First-principles data

Calculations on Hf$_{2}$MoIn in #123 with PET-OMAD-S (machine-learned potential) yield an elastic stiffness coefficient c$_{44}$ of 66.64 GPa, a Poisson's ratio (Voigt–Reuss–Hill average) of 0.319, a v$_{L}$ (polycrystal) of 3.907 km s⁻¹, a polycrystalline transverse sound velocity of 2.014 km s⁻¹ and a θ$_{D}$^el of 249.2 K.
With r²SCAN, we obtain for SrNbNO2 in I4cm an elastic stiffness coefficient c$_{44}$ of 92.72 GPa, a Poisson's ratio (Voigt–Reuss–Hill average) of 0.214, a v$_{L}$ (polycrystal) of 6.491 km s⁻¹, a polycrystalline transverse sound velocity of 3.913 km s⁻¹ and a θ$_{D}$^el of 541.9 K.
With SevenNet-l3i5 (machine-learned potential), we obtain for CsRbO in R3m an elastic stiffness coefficient c$_{44}$ of 0.51 GPa and a Poisson's ratio (Voigt–Reuss–Hill average) of 0.305.
With MACE-MPA-0 (machine-learned potential), we obtain for La$_{2}$PdO$_{2}$ in #139 an elastic stiffness coefficient c$_{44}$ of 23.00 GPa and a Poisson's ratio (Voigt–Reuss–Hill average) of 0.301.
Calculations on CrCuAl in #129 with SevenNet-l3i5 (machine-learned potential) yield an elastic stiffness coefficient c$_{44}$ of 57.63 GPa, a Poisson's ratio (Voigt–Reuss–Hill average) of 0.394, a v$_{L}$ (polycrystal) of 5.648 km s⁻¹, a polycrystalline transverse sound velocity of 2.360 km s⁻¹ and a θ$_{D}$^el of 339.2 K.
Calculations on RbLuO2 in P63/mmc with MACE-MPA-0 (machine-learned potential) yield an elastic stiffness coefficient c$_{44}$ of 33.14 GPa, a Poisson's ratio (Voigt–Reuss–Hill average) of 0.247, a v$_{L}$ (polycrystal) of 4.536 km s⁻¹, a polycrystalline transverse sound velocity of 2.630 km s⁻¹ and a θ$_{D}$^el of 340.9 K.
Calculations on PtAg$_{5}$ in #189 with EAM (force field) yield an elastic stiffness coefficient c$_{44}$ of 28.68 GPa, a Poisson's ratio (Voigt–Reuss–Hill average) of 0.356, a v$_{L}$ (polycrystal) of 3.726 km s⁻¹, a polycrystalline transverse sound velocity of 1.761 km s⁻¹ and a θ$_{D}$^el of 232.5 K.
With PBEsol, we obtain for LuTeH in #187 an elastic stiffness coefficient c$_{44}$ of 74.49 GPa, a Poisson's ratio (Voigt–Reuss–Hill average) of 0.190, a v$_{L}$ (polycrystal) of 4.141 km s⁻¹, a polycrystalline transverse sound velocity of 2.563 km s⁻¹ and a θ$_{D}$^el of 323.5 K.
Calculations on Au$_{5}$Ag$_{2}$Cu in #139 with EAM (force field) yield an elastic stiffness coefficient c$_{44}$ of 50.92 GPa, a Poisson's ratio (Voigt–Reuss–Hill average) of 0.386, a v$_{L}$ (polycrystal) of 3.438 km s⁻¹, a polycrystalline transverse sound velocity of 1.479 km s⁻¹ and a θ$_{D}$^el of 196.4 K.
With PET-MAD-S 1.6 (machine-learned potential), we obtain for ScZrInGa in #99 an elastic stiffness coefficient c$_{44}$ of 56.74 GPa, a Poisson's ratio (Voigt–Reuss–Hill average) of 0.286, a v$_{L}$ (polycrystal) of 4.509 km s⁻¹, a polycrystalline transverse sound velocity of 2.468 km s⁻¹ and a θ$_{D}$^el of 300.3 K.
Calculations on Fe$_{3}$Co$_{3}$Ni in #160 with MEAM (force field) yield an elastic stiffness coefficient c$_{44}$ of 57.50 GPa, a Poisson's ratio (Voigt–Reuss–Hill average) of 0.339, a v$_{L}$ (polycrystal) of 5.797 km s⁻¹, a polycrystalline transverse sound velocity of 2.864 km s⁻¹ and a θ$_{D}$^el of 425.6 K.
With MACE-MPA-0 (machine-learned potential), we obtain for BaCu$_{2}$InSe$_{4}$ in #121 an elastic stiffness coefficient c$_{44}$ of 14.35 GPa, a highest Γ-point phonon frequency of the simulation cell of 207.7 cm⁻¹, a Poisson's ratio (Voigt–Reuss–Hill average) of 0.365, a v$_{L}$ (polycrystal) of 3.430 km s⁻¹, a polycrystalline transverse sound velocity of 1.582 km s⁻¹ and a θ$_{D}$^el of 178.3 K.
With PET-MAD-S 1.6 (machine-learned potential), we obtain for Rh$_{3}$S$_{8}$ in #148 an elastic stiffness coefficient c$_{44}$ of 70.07 GPa, a highest Γ-point phonon frequency of the simulation cell of 433.4 cm⁻¹, a Poisson's ratio (Voigt–Reuss–Hill average) of 0.252, a v$_{L}$ (polycrystal) of 5.785 km s⁻¹, a polycrystalline transverse sound velocity of 3.331 km s⁻¹ and a θ$_{D}$^el of 431.4 K.
Calculations on Y$_{5}$PtTe$_{4}$ in #139 with PET-OMat-S (machine-learned potential) yield an elastic stiffness coefficient c$_{44}$ of 19.25 GPa, a Poisson's ratio (Voigt–Reuss–Hill average) of 0.300, a v$_{L}$ (polycrystal) of 3.782 km s⁻¹, a polycrystalline transverse sound velocity of 2.022 km s⁻¹ and a θ$_{D}$^el of 220.2 K.
Calculations on AgCu2Al4 in R-3m with PET-OMAD-S (machine-learned potential) yield an elastic stiffness coefficient c$_{44}$ of 28.46 GPa, a Poisson's ratio (Voigt–Reuss–Hill average) of 0.342, a v$_{L}$ (polycrystal) of 4.976 km s⁻¹, a polycrystalline transverse sound velocity of 2.438 km s⁻¹ and a θ$_{D}$^el of 332.5 K.
Calculations on Y$_{2}$NiAs$_{2}$ in #194 with PET-OMat-S (machine-learned potential) yield an elastic stiffness coefficient c$_{44}$ of 58.34 GPa, a Poisson's ratio (Voigt–Reuss–Hill average) of 0.272, a v$_{L}$ (polycrystal) of 5.071 km s⁻¹, a polycrystalline transverse sound velocity of 2.840 km s⁻¹ and a θ$_{D}$^el of 342.3 K.
Calculations on zircon-type YVO$_{4}$ with HSE06 yield an elastic stiffness coefficient c$_{44}$ of 50.10 GPa, a Poisson's ratio (Voigt–Reuss–Hill average) of 0.327, a v$_{L}$ (polycrystal) of 7.002 km s⁻¹, a polycrystalline transverse sound velocity of 3.547 km s⁻¹ and a θ$_{D}$^el of 500.3 K. Experiment gives it a C44 of 48.3 GPa. Experiment gives YVO4 (I41/amd) a Poisson's ratio of 0.33 (single crystal, Nd-doped).
Calculations on Cr$_{3}$Ru in #123 with SevenNet-l3i5 (machine-learned potential) (remark: doubtful: it relaxed to a cell whose proportions differ from the given one's by over 8%) yield an elastic stiffness coefficient c$_{44}$ of 87.24 GPa, a Poisson's ratio (Voigt–Reuss–Hill average) of 0.379, a v$_{L}$ (polycrystal) of 5.923 km s⁻¹, a polycrystalline transverse sound velocity of 2.616 km s⁻¹ and a θ$_{D}$^el of 378.9 K.
Calculations on BaAg$_{2}$InSe$_{4}$ in #121 with PET-MAD-S 1.6 (machine-learned potential) yield an elastic stiffness coefficient c$_{44}$ of 13.88 GPa, a Poisson's ratio (Voigt–Reuss–Hill average) of 0.335, a v$_{L}$ (polycrystal) of 3.324 km s⁻¹, a polycrystalline transverse sound velocity of 1.657 km s⁻¹ and a θ$_{D}$^el of 183.3 K.
Calculations on Ti$_{8}$Al$_{2}$C$_{3}$N$_{3}$ in #156 with PET-OMat-S (machine-learned potential) yield an elastic stiffness coefficient c$_{44}$ of 127.8 GPa and a Poisson's ratio (Voigt–Reuss–Hill average) of 0.209.
Calculations on trigonal K$_{2}$GeF$_{6}$ with SevenNet-0 (machine-learned potential) yield an elastic stiffness coefficient c$_{44}$ of 5.37 GPa, a Poisson's ratio (Voigt–Reuss–Hill average) of 0.329, a v$_{L}$ (polycrystal) of 3.517 km s⁻¹, a polycrystalline transverse sound velocity of 1.776 km s⁻¹ and a θ$_{D}$^el of 239.4 K.
Calculations on V$_{4}$MoIr$_{5}$ in #123 with PET-MAD-S 1.6 (machine-learned potential) yield an elastic stiffness coefficient c$_{44}$ of 131.2 GPa, a Poisson's ratio (Voigt–Reuss–Hill average) of 0.300, a v$_{L}$ (polycrystal) of 5.217 km s⁻¹, a polycrystalline transverse sound velocity of 2.786 km s⁻¹ and a θ$_{D}$^el of 385.4 K.
Calculations on Ti$_{5}$Co$_{7}$ in #164 with MEAM (force field) yield an elastic stiffness coefficient c$_{44}$ of 57.80 GPa, a Poisson's ratio (Voigt–Reuss–Hill average) of 0.315, a v$_{L}$ (polycrystal) of 6.243 km s⁻¹, a polycrystalline transverse sound velocity of 3.243 km s⁻¹ and a θ$_{D}$^el of 464.0 K.
Calculations on chalcopyrite AgAlS$_{2}$ with PBEsol yield an elastic stiffness coefficient c$_{44}$ of 25.64 GPa, a Poisson's ratio (Voigt–Reuss–Hill average) of 0.370, a v$_{L}$ (polycrystal) of 5.073 km s⁻¹, a polycrystalline transverse sound velocity of 2.301 km s⁻¹ and a θ$_{D}$^el of 281.4 K.